Simulation summary

Pb2FeNbO6 [Pmm2], spins alternating (001) planes by LAK → calculated bandgap 0.8 eV [lab value: PbFe0.5Nb0.5O3 (perovskite, Cm): band gap = 2.67 eV (ceramic)]
MoCoSr2O6 [Fm-3m, cubic] by DFT-PBE → total magnetic moment per atom 0.3 μB/atom
aluminum tantalate (AlTaO4) [P-4m2, tetragonal] by DFT-PBE → calculated density 7.494 g/cm^3, average distance from each atom to its closest neighbor 1.913 Å, lattice parameter a 3.405 Å, lattice parameter c 5.199 Å, ⟨d⟩ from the Al site to its 4 NNs 1.915 Å [lab value: AlTaO4 (alumotantite, Pbcn): density = 7.47 g/cm³]
LaAgOS [P3m1] by PET-OMAD-S+D3(BJ) (machine-learned potential) → atomic volume 21 Å³ per atom [lab value: LaAgOS (P4/nmm): volume = 18.53 Å³/atom (diffraction)]
TiZrHfN3 [P3m1, trigonal], +3% biaxial strain in the (0001) plane, other dimensions held by MS2 (remark: doubtful: the k-mesh, or the interpolation on it, may be too coarse) → mean density of states in a window of roughly ±0.2 eV centred on EF 0.365 states/eV per atom
Ga4Na9 [Cmcm, orthorhombic] by DFT (LDA) → mean density of states in a window of roughly ±0.4 eV centred on EF 0.406 states/eV per atom
magnesium alanate (MgAl2H8), free-standing 2D crystal, +1% biaxial strain in its plane by DFT-r2SCAN → geometric thickness (center to center of the outermost atoms) 6.683 Å, minimum first-shell distance around Al 1.574 Å, longest center-to-vertex distance in the Al coordination polyhedron 1.626 Å
Ba2PTaO6 [P4/mmm, tetragonal] by DFT (LDA) → atomic volume 13 Å³ per atom
VTi2CrC4 [C2/m, monoclinic] by MACE-MPA-0 (machine-learned potential) → lowest q = 0 optical phonon frequency ν_opt (minus sign if imaginary) 154.8 cm^-1
CuPt-ordered GaInP2, +1% uniaxial strain along [0001] by GFN1-xTB (tight binding) → atomic volume 24 Å³ per atom
cubic strontium stannate by rigid-ion Morse (force field) (remark: without LO-TO splitting) → highest optical phonon frequency at Γ 722 cm^-1
Cd3SiO [Pm-3m, cubic] by DFT-PBEsol (remark: doubtful) → mean density of states in a window of roughly ±0.2 eV centred on EF 0.397 states/eV per atom